First-principles data

At the revPBE level, face-centered cubic Zr shows a bulk modulus B_0 of 87 GPa. Experimentally, Zr (P63/mmc) has a bulk modulus of 89.24 GPa (298 K).
According to PBE, Mn₃Cu₃SbP₂ (space group P6̄) (remark: not the ground state) has an atomic volume of 14 Å3/atom.
At the PBE level, Bi₄NO₄Br (space group C2/m) (-1.5% strain applied along the [010] axis) shows an atomic volume of 20 Å3/atom.
According to PET-OMat-S (machine-learned potential), Nb₂VRe (space group P2/m) (uniaxial strain ∥ [010]: +2%, transverse dimensions constant) has a strain energy of 5.956 meV atom⁻¹ and a uniaxial stress σ (positive in tension) of 5.758 GPa.
According to MACE-MPA-0 (machine-learned potential), CaPt₂Al₉ (space group P6/mmm) ((0001)-plane biaxial strain: +2%) has an atomic volume of 19 Å3/atom.
At the PET-MAD-S 1.6 (machine-learned potential) level, ordered Nb₀.₅Ta₀.₅Si (space group P4/mmm) shows an isotropic shear modulus μ (Hill approximation) of 57.12 GPa, an isotropic Young's modulus in the Voigt–Reuss–Hill (VRH) scheme of 152.3 GPa, a second-order elastic constant C11 of 232.6 GPa, a second-order elastic constant C12 of 184.7 GPa, a second-order elastic constant C13 of 38.74 GPa and a second-order elastic constant C33 of 379.2 GPa.
According to LDA, As4AlGaN3P3 (space group P3m1) has a D(E) averaged from about 0.4 eV below to about 0.4 eV above E_F of 0.232 states/eV per atom.
At the SevenNet-0 (machine-learned potential) level, Ca₂TiPbO₆ (space group Fm3̄m) shows a formation energy of -2.3 eV/atom.
At the LDA level, a 2D sheet of ordered WS₁.₅Se₀.₅ (uniaxial strain ε_xx = +1%, x ∥ shortest lattice vector) shows a computed direct gap E_g,dir of 1.717 eV.
According to PBE+D4, wurtzite GaAs (space group P63mc) has an atomic volume of 23 Å3/atom. Experiment gives GaAs (F-43m) a volume of 22.59 Å³/atom (diffraction).
According to PBE0, LaYCr₂O₆ (space group R3) (external pressure of 5 GPa) has a computed direct gap E_g,dir of 5.255 eV and a maximum local spin moment of 2.816 Bohr magnetons.
According to PBE+D3(BJ), Re4S5Te3 (space group Pm) has an atomic volume of 20 Å3/atom.